Computed values

We ran DFT-PBE on CdHgS2 in P3m1, No. 156 and found that its cell volume per atom is 26.5 Å3/atom.

We ran DFT-PBEsol on PdSn4 in Ccce, No. 68 and found that its cell volume per atom is 23.6 Å3/atom. Experimentally, it has a volume of 23.55 Å³/atom (diffraction).

When hcp Al is calculated with DFT-PBEsol, the cell volume per atom is 16.3 Å3/atom. As measured, Al (Fm-3m) has a volume of 16.60 Å³/atom (diffraction).

We ran SevenNet-l3i5 (machine-learned potential) on Ga2AlPAs2 in P3m1 and found that its cell volume per atom is 22.6 Å3/atom.